Calculated properties

Formula & Symmetry & System & lab value & Theory & Remark & Calculated band gap [eV] \\
\hline
tetragonal TiAuGeSi & P4/nmm & - & - & PBEsol & - & 0.00 \\
hexagonal CaFeRuNi$_3$ & P6/mmm & SL with (m, n) = (1, 1) & - & PBEsol & - & 0.00 \\
SnZnS2 & - & sheet, two layers, turned 180°, S over a hollow & - & rVV10 & - & 0.00 \\
GaVO4 & P2/c & - & - & r2SCAN & - & 1.80 \\
BeAl2Te4 & I-4 & - & - & HSE06 & - & 2.44 \\
tetragonal Cu$_2$PdAuSn$_2$ & P4/nmm & SL with (m, n) = (2, 2) & - & r2SCAN+SOC & - & 0.00 \\
TaRuSi & P-6m2 & - & TaRuSi (Ima2): band gap 0 eV (a metal, no gap) & TPSS & - & 0.00 \\
tetragonal MoNi$_3$Cu$_4$ & P$\bar{4}$m2 & - & - & r2SCAN+rVV10 & - & 0.00 \\
PdZnO2 & R-3m & - & - & PBEsol+DMFT & - & 0.00 \\
monoclinic RbAlP & C2/m & - & - & B3PW91 & - & 1.65 \\
Ba2SnPbO6 & P4/mmm & 1 + 1 superlattice & - & HISS & doubtful & 1.30 \\
PbSe2 & I4/mcm & - & - & revTPSS & - & 0.00 \\
SnHgSe2 & - & sheet, two layers, parallel, Se over Se & - & PBEsol+D3 & doubtful: the gap is so narrow that the bands may be crossed or inverted & 0.04 \\
ZnCdSb2P2 & Pm & 1 + 1 superlattice & - & AM05 & - & 0.00 \\
tetragonal lead(IV) sulfide & I4/mcm & - & - & rev-vdW-DF2 & - & 0.00 \\
tetragonal InBiV$_2$O$_8$ & I$\bar{4}$ & SL with (m, n) = (1, 1) & - & HSE06 & - & 2.73 \\
CsAlBiH & P3m1 & - & - & HLE16 & - & 0.88 \\
MgSnO3 & Cmcm & - & MgSnO3 (phase not stated): optical gap 3.38 eV (film, direct allowed, spray-deposited from 1:1 Mg:Sn solution, annealed at 500 C, Tauc plot) & MS0 & - & 2.63 \\
tetragonal Fe$_4$RbKSe$_4$ & P4/nmm & SL with (m, n) = (2, 2) & - & HSE06 & - & 0.00 \\
orthorhombic Hf$_2$Al & Cmcm & - & - & LDA+SOC & - & 0.00 \\
CsRbCd2Sb2 & P4mm & - & - & HSEsol & - & 0.00 \\
tetragonal Sr$_2$MgZnP$_2$F$_2$ & P$\bar{4}$m2 & SL with (m, n) = (1, 1) & - & DD-r2SCANH & - & 2.80 \\
trigonal Ir$_3$Ge$_2$ & P$\bar{3}$m1 & - & - & HSE06 & - & 0.00 \\
tetragonal LaYAl$_2$O$_6$ & P4/mmm & SL with (m, n) = (1, 1) & - & GW (G₀W₀@HSE06) & - & 5.14 \\